Calculated properties

| compound | space group | method | remark | result | measured |
|---|---|---|---|---|---|
| tetragonal BaSe<sub>2</sub>S | P-42<sub>1</sub>m | r2SCAN+rVV10 | - | ΔE<sub>f</sub> -1.24 eV per atom | - |
| rhombohedral Sr<sub>3</sub>HoRhO<sub>6</sub> | R-3c | r2SCAN | - | average net Bader charge per Sr atom 1.58 e; average net Bader charge per Ho atom 2.04 e; average net Bader charge per Rh atom 1.18 e; average net Bader charge per O atom -1.33 e | - |
| tetragonal SrYGa<sub>2</sub> | P4/mmm | r2SCAN | - | average net Bader charge per Sr atom 1.27 e; average net Bader charge per Y atom 1.49 e; average net Bader charge per Ga atom -1.38 e | - |
| orthorhombic HfRhGe | Pnma | r2SCAN | metallic, and in good metals electrons carry most of the heat | Pugh's ductility index (B/G) 2.15; longitudinal sound velocity 5.04 km/s; transverse wave speed c<sub>T</sub> 2.70 km/s; average sound speed v<sub>avg</sub> 3.01 km/s; θ<sub>D</sub> 354 K; glass limit of κ<sub>lat</sub> 0.90 W/m·K | HfRhGe (P-62m): Debye temperature = 310 K (single crystal, calorimetric, low-temperature specific heat in 1 T) |